First-principles data

Mn5FeCo6 in Cmmm / r2SCAN / calculated E_g 0.00 eV
Fe3Sn7 in Im-3m, (100) surface / RPBE (remark: relaxed again into space group I4/mmm) / RPBE ΔE_ads(*O) 0.71 eV / RPBE ΔE_ads(*C) 3.13 eV / difference in energy of adsorption (C minus O) at the GGA-RPBE level 2.42 eV
Nb5Ga13 in Cmmm / r2SCAN / formation energy -0.36 eV per atom
orthorhombic MoO₃ in No. 40 / r2SCAN+U / volume 15.9 Å^3/atom; vs measured: MoO3 (Pnma): volume 12.68 Å³/atom (diffraction)
TiCuSi in Pnma, (210) surface / RPBE / RPBE-calculated adsorption energy E_ads for CO -1.00 eV
monoclinic K₄SiO₄ in No. 14 / r2SCAN+rVV10 / bulk modulus B 35 GPa
orthorhombic Gd₂USe₅ in No. 62 / HSE06 / calculated E_g^dir 1.56 eV
monoclinic ordered HgGeAs₀.₅P₁.₅ in No. 5 / r2SCAN / D_calc 6.42 g/cm³ / E_hull (compound itself excluded from the hull) 22 meV atom⁻¹ / cohesive energy of the solid 2.72 eV per atom
rhombohedral MnAl₅ in No. 167, (011̄2) facet / r2SCAN / WF 4.19 eV
stillwellite-type LaGeBO₅ in No. 144 / r2SCAN / shear modulus 65 GPa / E-modulus 169 GPa
orthorhombic HfZrN in No. 31, (102) facet / r2SCAN / surface formation energy 2.44 J/m²
powellite (CaMoO₄), no spin / r2SCAN / D_calc 4.27 g/cm³ / cohesive energy of the solid 5.93 eV per atom; vs measured: CaMoO4 (I41/a): density 4.35 g/cm³
In7OsV8O32 in C2/m / HSE06 / volume 13.5 Å^3/atom
orthorhombic Na₂MnSe₂ in No. 72, (010) facet / r2SCAN / surface formation energy 0.27 J/m²
monoclinic Cs₃BP₂ in No. 15 / r2SCAN / bulk modulus B 16 GPa
tetragonal Mo5Si3 in I4/mcm, (411) surface / PBEsol / surface formation energy 2.75 J/m²
Sc4SbS3 in C2/m / r2SCAN+rVV10 / formation energy -1.84 eV per atom
orthorhombic ordered Ge₀.₇₅Si₀.₂₅Te in No. 31, (210) facet / the study of adsorption in HSE06 (starting from r2SCAN+rVV10's structures) (remark: at this coverage) / H adsorption energy (HSE06) 0.20 eV
orthorhombic TiGeSi in No. 63, (010) facet / RPBE / RPBE ΔE_ads(*H) 0.13 eV / RPBE ΔE_ads(*N) 0.21 eV / difference in energy of adsorption (H minus N) at the GGA-RPBE level -0.079 eV
tetragonal Pt₁₅AlSn₄ in No. 123 / r2SCAN / formation energy -0.46 eV per atom
monoclinic Cd₂TeO₅ in No. 15 / r2SCAN / D_calc 6.99 g/cm³ / E_hull (compound itself excluded from the hull) 13 meV atom⁻¹ / cohesive energy of the solid 3.58 eV per atom
rhombohedral Mg₃TeO₆ in No. 148, interstitial hydrogen / the study of a defect (r2SCAN, against HSE06's band edges, with one trapped carrier's self-interaction removed) / defect formation energy at mid-gap under the most favorable growth conditions 0.69 eV
rhombohedral Sb₃Se₂ in No. 166, (101̄4) facet / r2SCAN+rVV10 / WF 4.76 eV
monoclinic LaAsO₃ in No. 11 / G0W0@r2SCAN / calculated difference between the direct and fundamental G0W0 band gaps without excitonic effects 0.00 eV
orthorhombic TiAlSi in No. 63 / r2SCAN / mean E_vac for a set of vacancies 1.66 eV
Ag4SnSe5 in I4/m / r2SCAN / calculated E_g 0.00 eV
hexagonal Ni₂VTe₃ in No. 194 / r2SCAN / shear modulus 33 GPa / E-modulus 84 GPa
tetragonal TiMo₇ in No. 123, (211) facet / r2SCAN / surface formation energy 3.33 J/m²
hexagonal TiIrZn in No. 194, (213̄0) facet / r2SCAN / WF 3.95 eV
orthorhombic Y₂ZnTe in No. 63, (010) facet / r2SCAN / chlorine adsorption energy calculated with the r²SCAN functional -1.50 eV
orthorhombic Sr₃Ni₄As₄ in No. 71 / r2SCAN+rVV10 / formation energy -0.80 eV per atom
Ti6Ga2O in P-3m1, (20-21) surface / r2SCAN (remark: on (20−21), next to Ti) / r²SCAN barrier height ΔE‡ for dissociating adsorbed H₂ 0.05 eV / E_TS(H₂ dissociation, r²SCAN) -0.47 eV